Computed values

| formula | space group | system | method | remark | result | experiment |
|---|---|---|---|---|---|---|
| Zr7N10 | C2/m | - | r2SCAN | the magnetic order is undecided | maximum atomic magnetic moment μ<sub>max</sub> 0.69 μ_B; magnetisation μ<sub>0M</sub> 0.00 T; absolute DOS spin polarization at E<sub>F</sub> 0.00 %; ferromagnetic stabilization energy relative to the lowest competing magnetic order 0.0 meV per magnetic atom | - |
| MoNi<sub>14</sub>Si | P4/mmm | (101) surface | r2SCAN | - | NH<sub>3</sub> adsorption energy ΔE<sub>ads</sub> in the molecular state from r2SCAN -1.31 eV | - |
| TlIn5Zr2(BO3)8 | R-3 | - | r2SCAN | - | E<sub>f</sub> -2.49 eV/atom | - |
| Ag<sub>3</sub>AsSe<sub>4</sub> | Pmn2<sub>1</sub> | - | HSE06 | - | theoretical energy gap 0.89 eV | - |
| ScHf<sub>8</sub>N<sub>11</sub> | Cm | - | r2SCAN | - | rigidity modulus 107 GPa; modulus of elasticity 277 GPa | - |
| BiSi3Te6 | C2/m | - | r²SCAN+rVV10 | - | magnetic moment 0.00 Bohr magnetons per atom | - |
| CsYO<sub>2</sub> | P6<sub>3</sub>/mmc | - | r2SCAN | - | E<sub>f</sub> -2.90 eV/atom | - |
| Co<sub>2</sub>Rh | C2/m | (201) surface | r2SCAN | - | surface energy per unit area 2.33 J/m^2 | - |
| Mn<sub>2</sub>TiN<sub>3</sub> | I4/mmm | - | r2SCAN | - | V/N 9.4 A^3/atom | - |
| MgInO(PO4) | Pnnm | - | r²SCAN+rVV10 | - | E<sub>f</sub> -2.43 eV/atom | - |
| Y<sub>2</sub>Mg<sub>2</sub>O<sub>5</sub> | Pnnm | - | r²SCAN+U | - | V/N 13.1 A^3/atom | - |
| rocksalt MgS | - | - | TDDFT on the F centre (PBE0, in an embedded cluster) | - | mean F-band absorption energy E<sub>abs</sub> from time-dependent DFT 3.24 eV; lowest F-center absorption energy (TDDFT) 3.24 eV; TD-DFT splitting of the F-centre absorption band 0.00 eV | - |
| TiTa2Tl | P4/nmm | - | r2SCAN | - | E<sub>f</sub> 0.09 eV/atom | - |
| BaLa<sub>3</sub>Ru<sub>7</sub>IrB<sub>8</sub> | P-1 | - | r2SCAN | - | rigidity modulus 56 GPa; modulus of elasticity 152 GPa | - |
| Na<sub>2</sub>SrGeS<sub>4</sub> | I-42m | - | r²SCAN, averaged at 300 K, over all directions | - | mean hole effective mass m<sub>h</sub>* 1.53 m_e | - |
| IrSiP | Pmn2<sub>1</sub> | - | r2SCAN | - | V/N 15.2 A^3/atom | - |
| Mg<sub>6</sub>TiO<sub>8</sub> | C2 | - | HSE06 | - | magnetic moment 0.00 Bohr magnetons per atom | - |
| MgAl<sub>6</sub>As<sub>4</sub>Se<sub>4</sub> | I-42m | Be<sub>Al</sub> defect | r²SCAN+rVV10, against HSE06's band edges | - | dopant acceptor ionisation energy from the valence-band edge 0.51 eV; depth ΔE of the deepest defect level from the closer of E<sub>c</sub> and E<sub>v</sub> 0.51 eV | - |
| Sc<sub>3</sub>Ti<sub>3</sub>N<sub>5</sub> | C2/m | - | PBEsol | - | theoretical energy gap 0.00 eV | - |
| CaMgSnS4 | Pmc21 | - | r²SCAN+rVV10 | - | E<sub>f</sub> -1.40 eV/atom | - |
| Hf<sub>2</sub>NbO<sub>2</sub>N<sub>3</sub> | Cmcm | Al<sub>Hf</sub> defect | the study of a defect (r²SCAN, against HSE06's band edges) | - | formation energy of the defect with the Fermi level at mid-gap, under growth conditions that favour it 2.09 eV | - |
| Zr<sub>2</sub>Nb<sub>3</sub>AlGeSi<sub>2</sub> | P4<sub>1</sub> | - | r2SCAN | - | E<sub>f</sub> -0.79 eV/atom | - |
| chalcopyrite CuBSe<sub>2</sub> | - | - | r²SCANh | - | magnetic moment 0.00 Bohr magnetons per atom | - |
| CaNi2As2 | I4/mmm | (105) surface, no spin | r2SCAN | - | work function Φ 3.50 eV | - |
| Na<sub>2</sub>ZnSiO<sub>4</sub> | Pc | - | HSE06 | - | V/N 12.6 A^3/atom | volume 12.51 Å³/atom (diffraction) |
| Bi<sub>3</sub>Mn<sub>2</sub>SbSeS<sub>7</sub> | P2<sub>1</sub>/m | (10-2) surface | r²SCAN+rVV10 | - | surface energy per unit area 0.53 J/m^2 | - |
| IrMo<sub>2</sub>O<sub>6</sub> | P4<sub>2</sub>/mnm | - | r2SCAN | - | theoretical density 8.09 g/cm³; energy relative to competing phases 140 meV/atom; E<sub>coh</sub> 5.64 eV/atom; total density of states (TDOS) at E<sub>F</sub> 0.22 per eV per atom | - |
| MgNiP | Pnma | - | r2SCAN | - | V/N 13.4 A^3/atom | - |
| Ru2Se3S | P21 | - | HSE06 | - | magnetic moment 0.00 Bohr magnetons per atom | - |
| Ni<sub>2</sub>TiRe<sub>2</sub>TeO<sub>14</sub> | R3 | (0001) surface | HSE06, as a correction to r²SCAN+U+rVV10 | - | ionisation potential at the HSE06 level 9.67 eV; EA (HSE06, most stable surface) 5.81 eV | - |
| K<sub>2</sub>SnS<sub>3</sub> | P-1 | - | r²SCAN+rVV10 | - | Wulff-averaged surface energy 0.26 J/m^2; dominant facet family's share of the equilibrium crystal shape (ECS) area 19 %; particle flatness (Wulff model) 1.31; elongation of the Wulff polyhedron 1.24; sphericity (Wulff construction) 0.88; formation energy ΔE<sub>f</sub> for a 5 nm crystallite -1.037 eV/atom | - |
| Nb<sub>3</sub>Hg<sub>2</sub>B<sub>4</sub> | P-3m1 | - | r2SCAN | - | V/N 13.0 A^3/atom | - |